Simulation summary

rSCAN run on Fe3NiAs4 in Pm (remark: doubtful: it includes the strain energy of another functional's geometry) finished: enthalpy of formation = -0.10 eV/atom
HSE06@PBE run on pyrite-type RuSe2 finished: calculated electronic band gap = 1.06 eV; vs experimental value: optical gap 1.0 eV (300 K, direct)
PBE run on GaAl2SbAs2 in I-4m2 (remark: doubtful) finished: total (electronic + ionic) dielectric constant = 14.8
PET-OMat-S (machine-learned potential) run on ordered PtGe0.5Si0.5 in Pmma finished: volume per atom = 15.8 Å³ per atom
LAK run on Ti3PtSi4 in Pm (remark: doubtful: it includes the strain energy of another functional's geometry) finished: enthalpy of formation = -0.51 eV/atom
PBE+U run on EuLa2Ni3Zn in Cmcm finished: enthalpy of formation = -0.28 eV/atom
PBE+D3(BJ) run on Li4BaN2 in I4_1/amd, (110) in-plane biaxial strain of +0.5% finished: calculated direct gap Eg,dir = 1.115 eV
PBEsol run on CrMoC2 in R-3m finished: electronic DOS in a window of about ±0.2 eV centered on the Fermi energy = 0.571 states/eV per atom, average electron speed at the Fermi level = 3.591 10⁵ m/s, spin polarisation near the Fermi level = 29.33 %, largest on-site spin moment = 1.664 Bohr magnetons
PBE+D3(BJ) run on Janus SnSSe in P3m1, (0001) in-plane biaxial strain of +0.5% finished: calculated electronic band gap = 0.71 eV; vs experimental value: SnSSe (alloy, P-3m1): band gap 1.59 eV (nanostructure, diffuse reflectance)
PBEsol run on ordered GaTe0.25Se0.25S0.5 in Pm finished: calculated direct gap Eg,dir = 1.475 eV
SCAN run on Cd3B2Ge3C2 in P-6m2, at a pressure of 1.5 GPa finished: electronic DOS in a window of about ±0.2 eV centered on the Fermi energy = 0.316 states/eV per atom
HSE06 run on TiO2 in P3_221, using the GeO2 cell parameters finished: calculated electronic band gap = 5.20 eV; vs experimental value: unstrained TiO2 (phase not stated): band gap 3.0 eV (bulk)
LDA run on ScYN2 in P4/mmm finished: bulk elastic modulus = 199 GPa
WC run on Y4Te2Se in R-3m finished: electronic DOS in a window of about ±0.2 eV centered on the Fermi energy = 0.896 states/eV per atom
LDA run on ordered Mg0.5Hg0.5S in R3m finished: lowest zone-center optical phonon frequency (negative if imaginary) = 43.04 1/cm
PET-OMat-S (machine-learned potential) run on Li2TaAsO6 in R3, +2.4% (0001) biaxial strain, out-of-plane dimension fixed finished: ΔE vs. the undeformed cell = 10.85 meV per atom, average in-plane stress (tensile positive) = 7.053 GPa
GW (G0W0@PBE) run on LaScSi2O7 in C2 finished: calculated direct gap Eg,dir = 7.798 eV
SevenNet-0 (machine-learned potential) run on In6GaAs7 in R3m finished: lowest zone-center optical phonon frequency (negative if imaginary) = 21.71 1/cm
PBEsol run on Ru6CN2 in P312 finished: enthalpy of formation = 0.30 eV/atom
MACE-MPA-0 (machine-learned potential) run on delafossite CuTaN2 in R-3m, +2.4% biaxial strain in the (0001) plane, other dimensions held finished: ΔE vs. the undeformed cell = 20.93 meV per atom, average in-plane stress (tensile positive) = 10.32 GPa
LDA run on Mn2SnMoO7 in Cm, (001) in-plane biaxial strain of -1% finished: magnetic moment = 0.91 μB per atom
GLLB-SC run on TlBiS2 in R-3m finished: calculated electronic band gap = 1.27 eV; vs experimental value: band gap 0.4 eV
PBEsol run on LiIn3 in Pm-3m (remark: doubtful) finished: electronic DOS in a window of about ±0.2 eV centered on the Fermi energy = 0.446 states/eV per atom, average electron speed at the Fermi level = 10.56 10⁵ m/s
rev-vdW-DF2 run on WMo3Te8 in Pm, +3% biaxial strain in the (001) plane, other dimensions held finished: electronic DOS in a window of about ±0.4 eV centered on the Fermi energy = 0.383 states/eV per atom